Computed values

Task: estimate the r²SCAN+rVV10 result for triclinic C20H10ClFN2O (space group P-1, No. 2).
Answer: V/N 10.2 Å³/atom

Task: estimate the r2SCAN result for rhombohedral Y3BiRu4O14 (space group R-3m, No. 166).
Answer: V/N 12.1 Å³/atom

Q: What does r2SCAN give for Co5Si (space group C2/m)?
A: The V/N is 10.8 Å³/atom.

As measured, LuN (Fm-3m) has a volume of 13.53 Å³/atom (diffraction).
Q: What does r2SCAN give for LuN (space group Fm-3m)?
A: The V/N is 13.3 Å³/atom.

Task: estimate the r2SCAN result for orthorhombic V6WCr5 (space group Cmmm, No. 65).
Answer: V/N 13.0 Å³/atom

Q: What does r2SCAN give for rhombohedral BaSrCr2O8 (space group R-3, No. 148)?
A: The V/N is 15.3 Å³/atom.

Task: estimate the r2SCAN result for rhombohedral K3Sc3TiS8 (space group R-3m, No. 166).
Answer: V/N 23.8 Å³/atom

Task: estimate the r2SCAN result for orthorhombic MgAu2In2 (space group Pmmn, No. 59).
Answer: V/N 21.2 Å³/atom

Q: What does r²SCAN+rVV10 give for hexagonal LaPd3Bi3 (space group P63/m, No. 176)?
A: The V/N is 24.3 Å³/atom.

Q: What does r2SCAN give for rhombohedral KNa(BH4)2 (space group R-3m, No. 166)?
A: The V/N is 10.2 Å³/atom.

Q: What does r2SCAN give for Mo4ZnGeC2 (space group P-6m2)?
A: The V/N is 13.2 Å³/atom.

Task: estimate the r²SCAN+rVV10 result for orthorhombic NaBr3 (space group Pnma, No. 62).
Answer: V/N 31.4 Å³/atom